{"compound": "Ga2LaSi2", "space_group": "P-3m1", "system": "on the lattice of LaAl2Si2", "method": "LDA", "calculated electronic band gap [eV]": 0.00}
{"compound": "CdB2O3F2", "space_group": "P31m", "method": "r²SCAN+rVV10", "cell volume per atom [Å^3/atom]": 9.1}
{"compound": "Fe-langasite Ba3Fe3Si2TaO14", "system": "spins 120° order", "method": "PBEsol", "mean nearest-neighbour distance [Å]": 1.870}
{"compound": "Au2Cr", "space_group": "I4/mmm", "method": "MN15-L", "magnetization M [μB per atom]": 0.00}
{"compound": "ZnAgY4", "space_group": "P4/mmm", "method": "OFR2", "calculated electronic band gap [eV]": 0.00}
{"compound": "CaSb2O4", "space_group": "I4/mmm", "method": "r2SCAN", "cell volume per atom [Å^3/atom]": 15.1}
{"compound": "NiCo5", "space_group": "Cmmm", "system": "-0.8% uniaxial strain along [100]", "method": "v2-sregTM", "electronic DOS in a window of about ±0.2 eV centered on the Fermi energy [states/eV per atom]": 1.044, "spin polarisation near the Fermi level [%]": -73.84, "maximum spin magnetic moment on a single atom [Bohr magnetons]": 1.783}
{"compound": "TaFeNi2", "space_group": "Amm2", "method": "BEEF-vdW", "magnetization M [μB per atom]": 0.23}
{"compound": "CuCo3TiTa", "space_group": "R3m", "system": "+2.4% uniaxial strain along [0001]", "method": "MS-B86bl", "electronic DOS in a window of about ±0.2 eV centered on the Fermi energy [states/eV per atom]": 1.173}
{"compound": "CuInSn", "space_group": "F-43m", "method": "PET-OMat-S (machine-learned potential)", "cell volume per atom [Å^3/atom]": 22.0}
{"compound": "Zn2PbMgTe4", "space_group": "Amm2", "method": "HSE06", "calculated lowest direct bandgap [eV]": 1.967, "orientationally averaged effective hole mass (harmonic average) [m₀]": 0.479}
{"compound": "ZnPb4Se5", "space_group": "R-3m", "method": "MACE-MPA-0 (machine-learned potential)", "cell volume per atom [Å^3/atom]": 27.6}
{"compound": "SnMg6SiNF", "space_group": "F-43m", "method": "HSE06", "Voigt–Reuss–Hill shear modulus [GPa]": 46.11, "Young's modulus (Voigt–Reuss–Hill average) [GPa]": 113.5, "elastic stiffness coefficient c11 [GPa]": 132.7, "elastic stiffness coefficient c12 [GPa]": 39.16, "elastic stiffness coefficient c44 [GPa]": 45.68, "Poisson's ratio νH in the Hill approximation": 0.231}
{"compound": "trizinc diantimonide (Zn3Sb2)", "space_group": "C2/m", "system": "+2.4% biaxial strain in the (010) plane, other dimensions held", "method": "r²SCAN-L", "remark": "doubtful: the average over energy may be far from the value at the Fermi level itself, and can even change the other way", "electronic DOS in a window of about ±0.2 eV centered on the Fermi energy [states/eV per atom]": 0.031}
{"compound": "Ta2Zr3Hf3N2", "space_group": "Fmmm", "method": "HSE06", "calculated electronic band gap [eV]": 0.00}
{"compound": "Rh4CoCr2V", "space_group": "I4/mmm", "system": "at 3 GPa", "method": "SOGGA11", "calculated electronic band gap [eV]": 0.00}
{"compound": "mercury monobromide (HgBr)", "space_group": "I4/mmm", "method": "r²SCAN+rVV10", "orientationally averaged effective hole mass (harmonic average) [m₀]": 0.707}
{"compound": "CuCo3W2", "space_group": "R-3m", "system": "on the lattice of Nb2Co3Cu", "method": "PBEsol", "calculated electronic band gap [eV]": 0.00}
{"compound": "4H-metallic silver", "method": "r2SCAN", "a-axis lattice constant [Å]": 2.891, "unit-cell parameter c [Å]": 9.572, "volumetric mass density [g/cm3]": 10.34, "mean nearest-neighbour distance [Å]": 2.891, "shortest Ag–neighbor distance in the first coordination shell [Å]": 2.891, "largest Ag–ligand distance in the first coordination shell [Å]": 2.918, "lab value": "a = 2.886, c = 10 Å (diffraction); Ag (Fm-3m): density 10.49 g/cm³ (at STP)"}
{"compound": "C10H9N3", "space_group": "P-1", "system": "at 0.5 GPa", "method": "HSE06+D3", "cell volume per atom [Å^3/atom]": 9.6, "lab value": "C10H9N3 (P-1) at ambient pressure: volume 10.40 Å³/atom (200 K, diffraction)"}
{"compound": "Pd2PtLi", "space_group": "P4/mmm", "method": "HSE06", "remark": "without LO-TO splitting", "top zone-centre optical mode [cm-1]": 354}
{"compound": "Hf4ZrTiN4O6", "space_group": "Cm", "method": "HSE06", "calculated electronic band gap [eV]": 3.42}
{"compound": "Ti4Bi2NaCsO12", "space_group": "Amm2", "system": "-1.5% biaxial strain in the (001) plane", "method": "DD-RSH-CAM", "calculated electronic band gap [eV]": 5.26}
{"compound": "C4H8N2O2Se", "space_group": "P-1", "system": "at 3 GPa", "method": "HSE06+D3", "calculated electronic band gap [eV]": 3.09}
{"compound": "chloroaniline (C6H6ClN)", "space_group": "P21/m", "method": "PET-OMat-S+D3(BJ) (machine-learned potential)", "cell volume per atom [Å^3/atom]": 11.1}
{"compound": "AuCu2GaS4", "space_group": "I-42m", "method": "r2SCAN", "electronic DOS in a window of about ±0.2 eV centered on the Fermi energy [states/eV per atom]": 0.644}
{"compound": "Hg2FeSeTe2", "space_group": "C2/m", "method": "PBEsol", "volumetric mass density [g/cm3]": 9.065}
{"compound": "Al3NiLa3Ge2", "space_group": "P-62m", "method": "MACE-MPA-0 (machine-learned potential)", "bulk modulus B [GPa]": 68}
{"compound": "AuNi2ZrHf", "space_group": "Cmmm", "system": "+2% biaxial strain in the (001) plane", "method": "LDA", "remark": "doubtful", "electronic DOS in a window of about ±0.2 eV centered on the Fermi energy [states/eV per atom]": 0.618}
{"compound": "La4GeZrO10", "space_group": "Amm2", "method": "LDA", "remark": "doubtful: it includes the strain energy of another functional's geometry", "E_f [eV atom⁻¹]": -3.32}
{"compound": "pearl ash (K2CO3)", "space_group": "P21/m", "method": "PBEsol", "average K-site bond length (3 nearest neighbors) [Å]": 2.673}
{"compound": "Al2InB2As5", "space_group": "R3m", "method": "r2SCAN", "cell volume per atom [Å^3/atom]": 20.2}